PET-OMAD-S (machine-learned potential) gives Bi2TaNbO8 [#6] a volume per atom of 14 Å³ per atom. HSE06@PBE gives rhombohedral BiAlO3 [#161] a computed bandgap of 4.2 eV. PBE0 predicts that Pb4SSeTe2 [#156] has a computed smallest direct gap of 2.072 eV. PBE+D3(BJ) predicts that Zr2WMoS8 [#156] (-0.75% strain applied along the [1-100] axis) has a volume per atom of 19 Å³ per atom. DFT (LDA) predicts that NbWCo6 [#187] (alternating spin-up and spin-down (0001) planes) has a density of states N(E) averaged over approximately E_F ± 0.2 eV of 1.039 states/eV per atom and a max. atomic spin moment m_s of 0.001 μ_B. DFT-PBEsol predicts that Ca2TiSiO6 [#123] (-0.5% strain applied along the [110] axis) has a strain averaged over the two transverse directions of 0.112 %. RPBE gives Ga4C [#215] (P = 6 GPa) a density of states N(E) averaged over approximately E_F ± 0.2 eV of 0.308 states/eV per atom. DFT-PBEsol gives HfNb3N4 [#187] (biaxial ε_∥ = -1.5%, (10-10) plane) a density of states N(E) averaged over approximately E_F ± 0.2 eV of 0.191 states/eV per atom, a strain energy of 11.05 meV atom⁻¹ and an average of the two in-plane principal stresses (tension taken as positive) of -10.98 GPa. SCAN gives LiH2N [#56] a computed smallest direct gap of 3.759 eV. When unstrained ZnS (P63mc) is measured, the volume is 19.81 Å³/atom (diffraction). PET-OMat-S (machine-learned potential) gives wurtzite ZnS (biaxial ε_∥ = -3.6%, (11-20) plane) a volume per atom of 19 Å³ per atom. optB88-vdW gives CoAg2 [Fm-3m] (remark: doubtful: it includes the strain energy of another functional's geometry) an E_f of 0.8 eV/atom. DFT (LDA) predicts that a sheet of ZnSn2O3 has an ionization potential of 5.2 eV. GFN1-xTB (tight binding) predicts that Al4P3Sb [#38] has a softest optical mode frequency at q = 0 (negative if unstable) of 28.00 cm^-1. DFT (r2SCAN) predicts that W2MoO9 [P4/mmm] (at 6 GPa) has a computed smallest direct gap of 0.846 eV. HSE06@PBE gives GeSi3O8 [#12] (biaxial ε_∥ = -1%, (100) plane) a computed bandgap of 6.1 eV. r²SCANh gives Cd2Zn2S3Se [#160] a computed bandgap of 1.5 eV. Experiment gives ZnSe (F-43m) a highest zone-centre phonon of 205 cm⁻¹ (zinc blende, powder, 300 K, Raman scattering). DFT (r2SCAN) gives zinc-blende ZnSe [F-43m] (remark: without LO-TO splitting) a highest phonon wavenumber at q = 0 (without LO–TO splitting) of 204 cm^-1. DFT-PBE gives TlGaPAs [#119] a ΔE relative to the Pmm2 configuration of 0.834 meV atom⁻¹. PBE+D3(BJ) gives Ti2SeTe3 [#164] a volume per atom of 25 Å³ per atom. PBEsol+SOC gives CuIn [#166] a density of states N(E) averaged over approximately E_F ± 0.2 eV of 0.360 states/eV per atom. DFT (r2SCAN) predicts that Ge5Si11 [#6] (biaxial ε_∥ = -1%, (001) plane) has a d_max from Ge to its first coordination shell of 2.409 Å and a relative change in the (001) interplanar spacing of 0.374 %. In experiments on unstrained LiInO2 (tetragonal, I41/amd), the band gap is 4.0 eV (powder, UV-vis diffuse reflectance). DFT (LDA) gives LiInO2 [I41/amd] (+2% uniaxial strain along [001]) a computed bandgap of 2.0 eV. DFT-PBE predicts that Ge2SSe3 [#5] (-1.6% strain applied along the [001] axis) (remark: without LO-TO splitting) has a highest phonon wavenumber at q = 0 (without LO–TO splitting) of 348 cm^-1. As measured, unstrained MgSiO3 (enstatite, Pbca) has a band gap of 8.8 eV (300 K, normal-incidence specular reflectance). DFT-PBE predicts that MgSiO3 [#155] (+2.4% axial strain along [1-100] at fixed cross-section) has a computed bandgap of 4.5 eV.